B20 cobalt monosilicide by PBE (remark: without LO-TO splitting) → highest phonon wavenumber at q = 0 (without LO–TO splitting) 423 cm-1 [expt.: highest zone-centre phonon = 420 cm⁻¹ (single crystal, infrared reflectivity)]
Cr2GeSe6Si (space group R3) by rVV10 → hole effective mass (harmonic mean over directions) 2.151 mₑ, isotropic shear modulus μ (Hill approximation) 19.80 GPa, E_Hill 50.57 GPa, elastic stiffness coefficient c11 117.3 GPa, elastic stiffness coefficient c12 30.79 GPa, elastic stiffness coefficient c13 15.66 GPa
Bi2LiNaO6 (space group R3) by MACE-MPA-0 (machine-learned potential) → isotropic shear modulus μ (Hill approximation) 49.55 GPa, E_Hill 125.0 GPa, elastic stiffness coefficient c11 149.1 GPa, elastic stiffness coefficient c12 53.06 GPa, elastic stiffness coefficient c13 58.70 GPa, elastic stiffness coefficient c33 146.2 GPa
V2SeO4F2 (space group Imma) by r2SCAN → max. atomic spin moment m_s 1.860 Bohr magnetons
Cu2LaSb4Y (space group P4mm), ε_[100] = +1.2%, uniaxial by MACE-MPA-0 (machine-learned potential) → E(ε) − E(0) 0.893 meV/atom, tension-positive uniaxial stress 0.988 GPa
B-tantalum(V) oxide (space group C2/c) by MACE-MPA-0 (machine-learned potential) → volume per atom 12.4 Å³/atom [expt.: Ta2O5 (Pmmm): volume = 12.73 Å³/atom (diffraction)]
B-niobia (space group C2/c), ε_[010] = +1%, uniaxial by PBE → hole effective mass (harmonic mean over directions) 2.753 mₑ, E(ε) − E(0) 0.481 meV/atom, tension-positive uniaxial stress 1.443 GPa
LaO4PbSc (space group I4mm), ε_[001] = +3%, uniaxial by PBE → hole effective mass (harmonic mean over directions) 0.773 mₑ
CN2Ta3 (space group Amm2) by SevenNet-l3i5 (machine-learned potential) → energy per atom referenced to the Imm2-ordered phase with 50% unlike pairs 16.93 meV/atom
zinc-blende aluminium arsenide (space group F-43m), ε_[001] = +1.5%, uniaxial by PET-MAD-S 1.6 (machine-learned potential) → volume per atom 23.0 Å³/atom [expt.: unstrained AlAs (F-43m): volume = 22.67 Å³/atom (diffraction)]
GeSi5 (space group P3m1) by SevenNet-l3i5 (machine-learned potential) → volume per atom 20.9 Å³/atom
fcc cobalt metal by PBE → elastic stiffness coefficient c11 300.7 GPa, elastic stiffness coefficient c12 184.8 GPa, elastic stiffness coefficient c44 144.0 GPa, Poisson's ratio (Hill) 0.305, longitudinal sound speed in the polycrystalline material 6.302 km s⁻¹, shear sound speed (polycrystalline) 3.336 km s⁻¹ [expt.: C11 = 225 GPa (298 K), C12 = 160 GPa (298 K), C44 = 92 GPa (298 K), Poisson's ratio = 0.337 (β (fcc), 298 K); Co (P63/mmc): longitudinal speed of sound = 5.88 km/s (293 K), transverse speed of sound = 3000 m/s, or 3 km/s]
C2SiSn (space group P-4m2), ε_biax = +0.8% in the (001) plane by MACE-MPA-0 (machine-learned potential) → E(ε) − E(0) 1.162 meV/atom, average in-plane stress (tensile positive) 1.721 GPa
Mg2O3Zn (space group I4/mmm), ε_[100] = -1.6%, uniaxial by rigid-ion Morse (force field) (remark: without LO-TO splitting) → highest phonon wavenumber at q = 0 (without LO–TO splitting) 653 cm-1
HfLi8O6 (space group R-3), same cell size and shape as Li8CeO6 by mBJ → theoretical direct band gap 7.267 eV
Hf3VO8 (space group Amm2) by PBE (remark: doubtful) → electronic density of states near the Fermi level (within about 0.4 eV) 0.176 states/eV per atom, spin polarization near the Fermi level 99.88 %